We ran HSE06 on CuMoO4-III (space group P-1) (-4.5% biaxial strain in the (010) plane, other dimensions held) (remark: not the ground state) and found that its computed band gap Eg is 2.54 eV.
We ran PBEsol on In4N2PAs (space group I-4, #82) ((001)-plane biaxial strain: +1.5%) and found that its elastic strain energy is 2.599 meV per atom and its ⟨σ∥⟩ (tension positive) is 1.342 GPa.
We ran PBEsol on RbBaSb (space group F-43m, #216) and found that its bulk modulus K is 20 GPa.
When unstrained YTaO4 (C2/c) is measured, the highest zone-centre phonon is 825 cm⁻¹ (powder, Raman at room temperature). When fergusonite YTaO4 (space group C2/c, #15) (+3% strain along the [100] axis, no transverse cell relaxation) is calculated with HSE06 (remark: without LO-TO splitting), the highest phonon wavenumber at q = 0 (without LO–TO splitting) is 815 1/cm.
In the lab, In0.5Ga0.5P (phase not stated) shows a band gap of 1.83 eV (p-type). When ordered In0.5Ga0.5P (space group Pmn21, #31) is calculated with HISS, the computed band gap Eg is 2.05 eV.
We ran PBEsol on Ba2TaSnO6 (space group P4/mmm, #123) (uniaxial [110] strain of +0.75%) and found that its D(E) averaged from about 0.2 eV below to about 0.2 eV above EF is 0.101 states/eV per atom, its elastic strain energy is 0.523 meV per atom and its uniaxial stress (+ tensile, − compressive) is 1.548 GPa.
We ran HSE06 on ordered Sc0.25Al0.75N (space group P3m1, #156) ((0001)-plane biaxial strain: +0.5%) and found that its computed band gap Eg is 4.25 eV.
When ordered Ta2W0.5Mo0.5 (space group P4/mmm, #123) is calculated with PBEsol (remark: without LO-TO splitting), the highest phonon wavenumber at q = 0 (without LO–TO splitting) is 218 1/cm.
We ran BLYP on HgPbSn2Te4 (space group P2/m, #10) and found that its computed band gap Eg is 0.00 eV.
When Mo2RuAl3 (space group P63/mmc, #194) is calculated with PBEsol+DMFT, the computed band gap Eg is 0.00 eV.
When Cs2Na2OIBr (space group I4mm, #107) is calculated with r²SCAN, the static k value is 8.0.
When Ga4AlN4As (space group I-4m2, #119) is calculated with HSE06, the D(E) averaged from about 0.2 eV below to about 0.2 eV above EF is 0.053 states/eV per atom.
When Cs2SrMnI2Br4 (space group I4/mmm, #139) is calculated with TASK, the largest single-site spin moment (m_max) is 4.552 Bohr magnetons.
When K2TlAsCl6 (space group R3, #146) ((11-20) biaxial strain, ε∥ = +1.6%, ε⊥ = 0) is calculated with MACE-MPA-0 (machine-learned potential), the elastic strain energy is 1.281 meV per atom and the ⟨σ∥⟩ (tension positive) is 0.362 GPa.
We ran vdW-DF on CaSc2Rh3 (space group P4/mmm, #123) and found that its average volume per atom is 18.6 Å³/atom.
When MoW3O12 (space group Pm) is calculated with PBEsol (remark: doubtful), the CBM effective mass is 0.36 m0.
Measurements on unstrained LiTaO3 (R3c) find a density of 7450 kg/m³ (single crystal, trigonal 3m). Measurements on unstrained LiTaO3 (rhombohedral perovskite, R3c) find a = 5.153, c = 13.78 Å. We ran r²SCAN on ferroelectric LiTaO3 (space group R3c, #161) ((10-10)-plane biaxial strain: -0.8%) and found that its cell length c is 13.69 Å, its ρ is 7.537 g cm⁻³, its avg. NN distance rNN is 1.929 Å, its smallest first-neighbour distance of oxygen is 1.906 Å, its distance from O to its farthest first-shell neighbor is 2.280 Å and its strain component in the direction normal to (10-10) is 0.476 %.
We ran PBEsol on Pb3SnTe4 (space group P4/mmm, #123) and found that its computed Eg^dir is 0.240 eV.
We ran PBEsol on CaSi2 (space group P6/mmm, #191) (same cell size and shape as BaSi2) (remark: doubtful) and found that its mean Fermi speed is 7.495 10⁵ m/s.
When ZrIrBi (space group F-43m, #216) is calculated with TASK, the CBM effective mass is 0.07 m0.
When HfWB2 (space group Amm2) is calculated with PBEsol, the computed band gap Eg is 0.00 eV.
When Sc6AlN7 (space group Immm, #71) ((001)-plane biaxial strain: -1.6%) is calculated with r2SCAN+rVV10, the average volume per atom is 10.6 Å³/atom.
When ScGe (space group Cmcm, #63) is calculated with HSE06, the D(E) averaged from about 0.2 eV below to about 0.2 eV above EF is 0.386 states/eV per atom and the mean Fermi speed is 5.913 10⁵ m/s.
We ran HSE06 on PbN3Cl (space group P21/m) and found that its computed band gap Eg is 3.77 eV.